DFT results

MoNbRu6 (space group P4/mmm) | PW91 | formation energy: -0.08 eV per atom
Co10NiPt5 (space group Pm) | PET-OMat-S (machine-learned potential) | bulk modulus: 165 GPa
KNaSe (space group F-43m) | MACE-MPA-0 (machine-learned potential) | volume: 32.8 Å³ per atom; vs experiment: KNaSe (Pnma): volume = 28.00 Å³/atom (diffraction)
F8GaK4Li (space group C2/m) | PBE+D4 | calculated smallest direct gap: 4.671 eV
Ir2NbO8Rh (space group Imm2) | LAK | calculated band gap: 0.00 eV
C2HfTi (space group R-3m) | DFT-PBEsol | formation energy: -0.90 eV per atom
AuPdSn2 (space group P3m1) | DFT-PBEsol | volume: 21.0 Å³ per atom
Y4CdAs4S (space group R3m), -1% uniaxial strain along [0001] | PET-OMat-S (machine-learned potential) | volume: 32.6 Å³ per atom